Simulation summary

TlReS₄ (space group I4₁/amd), at a pressure of 1 GPa by revTPSS -> electron effective mass m* 0.63 m₀
Mg₃Zn₂S₃Se₂ (space group R3m) by LDA -> reciprocal of the direction-averaged inverse hole effective mass 0.441 m₀
CaGeCS (space group Pmm2) by PBEsol -> theoretical energy band gap 0.17 eV
CsCl-type RbBr (space group Pm-3m) by PBEsol -> theoretical energy band gap 4.15 eV; vs experimental value: RbBr (Fm-3m): band gap = 7.2 eV
wurtzite GaN (space group P6₃mc), -1.2% biaxial strain parallel to (112̄0) by GW (G0W0 from PBE) -> theoretical energy band gap 2.87 eV; vs experimental value: unstrained GaN (2H, P63mc): band gap = 3.4 eV
Cr3MoAs4 (space group P2/m) by PBEsol -> magnetic moment per atom 0.89 Bohr magnetons per atom
InAlPSb (space group Pmm2), +1% biaxial strain in the (001) plane by PBE -> maximum first-shell bond length around antimony 2.795 Å, out-of-plane strain normal to (001) -1.033 %
Mg₃CdZn₂Te₆ (space group Pm) by r2SCAN -> reciprocal of the direction-averaged inverse hole effective mass 0.335 m₀
AuAgCd₂ (space group Fm3̄m) by LDA -> volume 17.5 Å^3/atom; vs experimental value: volume = 18.35 Å³/atom (diffraction)
HfZrO₄ (space group P4̄m2), [001] axis strained by +3%, remaining dimensions unchanged by GW (G0W0 from LDA) -> theoretical energy band gap 6.12 eV
fcc Co by LDA -> magnetic moment per atom 1.57 Bohr magnetons per atom; vs experimental value: saturation moment per atom = 1.7 μB (fcc, approximate value)
SiGe (space group P6₃/mmc) by revPBE -> volume 18.7 Å^3/atom
Ba₂ScTaO₆ (space group P4/mmm) by SevenNet-l3i5 (machine-learned potential) -> elastic stiffness c44 82.81 GPa, Poisson's ratio (Voigt–Reuss–Hill average) 0.241, longitudinal sound velocity vl (polycrystalline) 6.137 km s⁻¹, polycrystalline shear wave velocity 3.583 km s⁻¹, θD from the mean sound velocity 485.6 K
In₃Al₃N₅P (space group P3m1), ε_biax = +1.5% in the (0001) plane, all other strains zero by r2SCAN -> strain-induced change in total energy 5.989 meV atom⁻¹, mean in-plane normal stress in the tension-positive convention 4.551 GPa
fluorite-type PtGa2 (space group Fm-3m) by PBE -> formation energy -0.57 eV atom⁻¹
MgZn7O8 (space group Pm), -1.5% uniaxial strain along [001], other dimensions held by WC -> theoretical energy band gap 1.09 eV